DFT results

In2Se (I4/mmm), on the lattice of Ag2Se by PBE+D3(BJ) (remark: doubtful) => density of states within about 0.2 eV of the Fermi level 0.373 states/eV per atom, mean Fermi velocity 6.284 10⁵ m/s
HfAgGa<sub>2</sub> (P4/mmm), +1.5% (001) biaxial strain by r²SCAN => volume 17.4 Å³ per atom
ordered CuGaS<sub>1.5</sub>Se<sub>0.5</sub> (Pc) by PET-OMat-S+D3(BJ) (machine-learned potential) => energy of formation -0.59 eV per atom
LiBaGaF<sub>6</sub> (P-31c) by PBE+D3 (remark: doubtful: it includes the strain energy of another functional's geometry) => energy of formation -3.20 eV per atom
Mo<sub>6</sub>TiPt (Pm-3) by GGA-PBE (remark: doubtful) => density of states within about 0.2 eV of the Fermi level 0.485 states/eV per atom
ordered AgTa<sub>0.5</sub>Nb<sub>0.5</sub>O<sub>3</sub> (R3), +1.2% (0001) biaxial strain by GGA-PBE => mean electron mass 0.68 electron masses
B2 TiRu (Pm-3m) by PET-MAD-S 1.6 (machine-learned potential) => volume 14.5 Å³ per atom [measured: volume 14.42 Å³/atom (diffraction)]
Ba3Sr3Mn2N6 (P-6), +4.5% biaxial strain in the (0001) plane by GGA-PBEsol => strain normal to the (0001) plane -2.962 %
Al2RuFeO6 (R3), +2.25% biaxial strain in the (0001) plane, other dimensions held by GGA-PBEsol (remark: doubtful) => net moment 0.34 μB per atom
SnSi4 (R-3m), +2.4% biaxial strain in the (10-10) plane by PET-OMat-S (machine-learned potential) => volume 24.0 Å³ per atom
MnZn (Pm-3m) by GGA-PBEsol (remark: without LO-TO splitting) => top optical phonon 252 cm⁻¹
ordered Ta<sub>0.5</sub>Nb<sub>2.5</sub>Co<sub>5</sub>C<sub>2</sub> (P4/m) by GGA-PBE => largest spin moment on one atom 0.740 μB
K<sub>2</sub>AgSbBr<sub>6</sub> (Fm-3m), under 2 GPa by r²SCAN => volume 32.3 Å³ per atom
ZrSnS<sub>3</sub>Se (P3m1), +1.5% biaxial (0001) strain at constant perpendicular cell length by rev-vdW-DF2 => mean electron mass 0.61 electron masses
TaNb<sub>2</sub>N<sub>3</sub> (P-3m1), under 5 GPa by vdW-DF => density of states within about 0.2 eV of the Fermi level 0.448 states/eV per atom
ordered In<sub>0.5</sub>Al<sub>0.5</sub>As<sub>0.5</sub>Sb<sub>0.5</sub> (P3m1), +0.75% (10-10) biaxial strain by GGA-PBEsol => lowest optical phonon at the zone centre (negative if imaginary) 42.34 cm⁻¹